Computed values

GaAlH6 (Imma) by r2SCAN => enthalpy of mixing ΔH_mix from the Fd-3m end members AlH3 and GaH3 12.27 meV atom⁻¹
Ga5AlN3P3 (P3m1), C substituting for N (next to 3 Al and 1 Ga), 1 in 9 by r2SCAN+rVV10 => calculated E_gap (HOMO-LUMO) 0.000 eV
AlNiZr (P-62m), (10-10) surface plane, 6.0 Å film by r2SCAN => calculated E_gap 0.00 eV
InGa2Al2As5 (Cm), (010) surface, 8.2 Å film by PBE => VBM depth below vacuum 5.11 eV
AlGa3O6 (Cm), neutral O interstitial (O(i)), 30-atom cell, from the pure elements by revPBE+D3(BJ) (remark: doubtful: it includes the strain energy of another functional's geometry) => formation enthalpy 2.44 eV
SbAsO4 (P21/m) by r2SCAN+rVV10 => calculated lowest direct band-gap energy E_dir 3.941 eV
Al2GaSb3 (Cm), (010) surface plane, 6.5 Å film by PBE (remark: doubtful: it includes the strain energy of another functional's geometry) => surface formation energy 0.52 J/m^2
SnHfGe2 (R3m), (11-20) surface, 8.7 Å film by PBE (remark: doubtful: the cells may differ in a second way, such as a distortion that only some of them made, so their differences needn't come from the stated change) => electronic DOS in a window of about ±0.2 eV centered on the Fermi energy 0.609 states/eV per atom
CdHf2 (I4/mmm), (001) surface plane, 20.6 Å film by PBE => average nearest-neighbor distance 3.074 angstrom, geometric slab thickness excluding atomic radii 18.04 angstrom, shortest interatomic distance d_min 3.055 angstrom
Cd2MgTe3 (Cm) by r2SCAN => directionally averaged hole effective mass (harmonic mean) 0.298 mₑ
bulk Janus 3R-MoSSe, ultrathin sheet, 2 layers by rev-vdW-DF2 (remark: doubtful) => conduction band minimum below the vacuum level 3.82 eV
Ti2FeS4 (C2/m), (001) surface plane, 5.1 Å film by PBEsol => electronic DOS in a window of about ±0.2 eV centered on the Fermi energy 0.704 states/eV per atom
Al5AsSb4 (R3m) by PBEsol => unit-cell parameter a 4.297 angstrom, lattice parameter c 52.58 angstrom
TiKSe2 (R3m), (11-20) surface plane, 3.7 Å film by LDA => conduction band minimum below the vacuum level 3.43 eV
Cs2GeCl6, (111)-oriented film, about 11 Å thick by LDA => conduction band minimum below the vacuum level 4.62 eV
GeSiN2O (P2_1), (100) surface plane, 14.4 Å film by HSEsol => conduction band minimum below the vacuum level 3.26 eV
PtSrSi (P2_13), (001) surface plane, 6.5 Å film by PBE => average nearest-neighbor distance 2.563 angstrom, geometric slab thickness excluding atomic radii 5.078 angstrom, shortest interatomic distance d_min 2.293 angstrom
L10 FePd (P4/mmm) by PBE => magnetization M 1.61 μB/atom; vs experiment: FePd (alloy, Fm-3m): saturation moment per atom = 1.685 μB (magnetic induction)
A15 GaV3 (Pm-3n) by r2SCAN => calculated E_gap 0.00 eV; vs experiment: band gap = 0 eV (β, Cr3Si type, a metal, no gap)
MoSi7C8 (R3m), N at the C position (NC) (site 1 of 8), 12.5% N by r2SCAN => electronic DOS in a window of about ±0.4 eV centered on the Fermi energy 0.179 states/eV per atom
Zn2Hg3SeTe4 (Cm), neutral Te vacancy (VTe) (site 4 of 4), 30-atom cell by PW91 => calculated E_gap (HOMO-LUMO) 0.076 eV
ZnAl2Se4 (Ama2), As substituting for Se (next to 3 Al), 12.5% As by revPBE+D3(BJ) => calculated widest band gap in the vicinity of the Fermi level 1.622 eV, calculated E_gap (HOMO-LUMO) 0.000 eV; vs experiment: undoped ZnAl2Se4 (I-4): band gap = 3.52 eV (13 K, optical energy gap)
GeSiO4 (I4_1md), B at the Ge position (BGe), 1 in 6 by LDA => substitution energy 2.22 eV
InGa2Al3Sb6 (C2), (100) surface, 13.3 Å film by PET-OMAD-S+D3(BJ) (machine-learned potential) => surface formation energy 0.80 J/m^2
Mo3ZrSe3Te5 (Pm) by r2SCAN+rVV10 => electronic DOS in a window of about ±0.4 eV centered on the Fermi energy 0.426 states/eV per atom
Mo4S6TeSe, sheet by PBEsol => E_mix (reference: Mo2S3Se and Mo2S3Te sheets of the same type) -1.160 meV atom⁻¹
Zn5S4Se (I-4), neutral Zn vacancy (VZn) (next to 3 S and 1 Se), 30-atom cell, from the pure elements by PBE => formation enthalpy 3.88 eV
KO4Cl (Pnma), (001) surface, 7.3 Å film by PBEsol => average nearest-neighbor distance 1.685 angstrom, geometric slab thickness excluding atomic radii 6.450 angstrom, shortest interatomic distance d_min 1.444 angstrom
Y2Se3 (R-3m), ultrathin sheet, 2 layers by r2SCAN => VBM depth below vacuum 6.90 eV
orthorhombic PtSi (Pnma), (010) surface, 9.1 Å film by PW91 => calculated E_gap 0.00 eV; vs experiment: bulk PtSi (B31, Pnma): band gap = 0 eV (a metal, no gap)
FeSb2 (Pnnm), (001) surface plane, 4.7 Å film by PW91 (remark: doubtful) => electron work function 4.17 eV
tetragonal SrC2 (I4/mmm) by PBE => unit-cell parameter a 4.118 angstrom, lattice parameter c 6.806 angstrom; vs experiment: a = 4.114, c = 6.766 Å (powder, diffraction)